Simulation summary

| Crystal | Space group | System | experiment | Theory | V/N [A^3/atom] |
|---|---|---|---|---|---|
| CrAl4Cu8GeO14 | Cm | - | - | r²SCAN | 10.3 |
| tetragonal scheelite BiVO4 | I41/a | - | BiVO4 (Pbcn): volume = 13.51 Å³/atom (diffraction) | r²SCAN | 12.7 |
| Hg2GeBi4 | P3m1 | - | - | r2SCAN+rVV10 | 31.2 |
| MoFeO4 | P-42_1m | - | - | r2SCAN+U | 10.9 |
| Al8Ga6RuSc16Si | Fm-3m | - | - | r²SCAN | 18.6 |
| NiBiO2F | Cc | - | - | r²SCAN | 12.8 |
| RuBi2O5 | P1 | - | - | r2SCAN+rVV10 | 13.9 |
| W5Nb3 | P4/mmm | NSP calculation | - | r²SCAN | 16.6 |
| TiFeBa3N4 | Cmce | - | - | r²SCAN | 19.8 |
| AuAgSrGe | Pmm2 | - | - | r²SCAN | 23.2 |
| Sc2Co2NiCuIn2 | P-4m2 | - | - | r²SCAN | 15.5 |
| V2Ga2S5 | R-3m | - | - | r²SCAN | 19.7 |
| Ag3GaSiO5 | C2/c | - | - | r²SCAN | 13.8 |
| Mn2GeTaSe6 | Pnma | - | - | r2SCAN+rVV10 | 22.6 |
| K3SrF5 | P21/m | - | - | r²SCAN | 18.4 |
| Cu3VP2 | Cm | - | - | r2SCAN+rVV10 | 12.5 |
| NbLaBaO5 | P2_1/c | - | - | r²SCAN | 15.6 |
| TaFe2Ca2N5 | C2/m | - | - | r²SCAN | 12.0 |
| Y3PrH6 | P-3m1 | - | - | r2SCANh | 14.4 |
| RhAl2Se5 | P2_1/m | - | - | r2SCAN+rVV10 | 24.1 |
| Rh3La2C2 | P2/m | - | - | r²SCAN | 17.9 |
| CoCuBi2O6 | P-1 | - | - | r2SCAN+U+rVV10 | 12.4 |
| VAg2As2 | C2/m | - | - | r2SCAN+rVV10 | 16.6 |
| HfZrSnO6 | P21/c | - | - | r2SCAN+rVV10 | 11.6 |